Calculations on barium zincate (Cmcm) (under an applied pressure of 5 GPa) with r²SCAN yield an a-axis lattice constant of 3.432 Å, a unit cell dimension b of 11.85 Å, a c of 5.842 Å, a density ρ of 6.564 g/cm³, a mean nearest-neighbour (NN) spacing of 2.149 Å and a shortest Ba nearest-neighbour distance of 2.709 Å.

Calculations on hR24-tungsten triboride with r²SCAN yield an a-axis lattice constant of 5.200 Å, a c of 9.386 Å, a density ρ of 9.803 g/cm³ and a mean nearest-neighbour (NN) spacing of 1.871 Å.

With r²SCAN, we obtain for ZnGePAs (Cm) an a-axis lattice constant of 6.800 Å, a unit cell dimension b of 3.928 Å, a c of 6.796 Å, a density ρ of 4.733 g/cm³, a mean nearest-neighbour (NN) spacing of 2.342 Å and an avg. distance from As to its 4 NNs of 2.522 Å.

With r²SCAN, we obtain for CaPd2AsP3 (Imm2) (-1.2% biaxial strain in the (001) plane) an a-axis lattice constant of 5.390 Å, a unit cell dimension b of 6.981 Å, a c of 7.252 Å, a density ρ of 5.121 g/cm³, a mean nearest-neighbour (NN) spacing of 2.367 Å and a shortest Pd nearest-neighbour distance of 2.359 Å.

With r²SCAN, we obtain for BaMgAl (I4/mmm) (-2% uniaxial deformation along [110]) an a-axis lattice constant of 4.825 Å, a c of 16.38 Å, a density ρ of 3.288 g/cm³, a mean nearest-neighbour (NN) spacing of 3.119 Å, a shortest Ba nearest-neighbour distance of 3.605 Å and a longest Ba bond length in the first coordination shell of 4.271 Å.

In the lab, TaN (hexagonal, P-62m) at ambient pressure shows a density of 14.36 g/cm³ (theoretical density). In the lab, TaN (ε, hexagonal, P-62m) at ambient pressure shows a = 5.191, c = 2.906 Å. Calculations on ε-tantalum nitride (P-62m) (under an applied pressure of 8 GPa) with r²SCAN yield an a-axis lattice constant of 5.158 Å, a c of 2.889 Å, a density ρ of 14.59 g/cm³, a mean nearest-neighbour (NN) spacing of 2.068 Å, a shortest Ta nearest-neighbour distance of 2.029 Å and a longest Ta bond length in the first coordination shell of 2.146 Å.

With r2SCAN+rVV10, we obtain for ordered Sn0.4Ge0.6Se0.2Te0.8 (R3m) (-1.6% equibiaxial strain in (11-20)) an a-axis lattice constant of 4.191 Å, a c of 53.60 Å, a density ρ of 6.309 g/cm³, a mean nearest-neighbour (NN) spacing of 2.848 Å, a shortest Sn nearest-neighbour distance of 2.811 Å and a longest Sn bond length in the first coordination shell of 3.223 Å.

In the lab, CdP2 (Pna21) shows a = 9.9, b = 5.408, c = 5.171 Å (diffraction, on the paper's own axes) and a density of 4.19 g/cm³ (α, single crystal, directly measured density). Calculations on orthorhombic cadmium diphosphide with r²SCAN yield an a-axis lattice constant of 9.935 Å, a unit cell dimension b of 5.432 Å, a c of 5.200 Å, a density ρ of 4.127 g/cm³, a mean nearest-neighbour (NN) spacing of 2.299 Å and an avg. distance from Cd to its 4 NNs of 2.589 Å.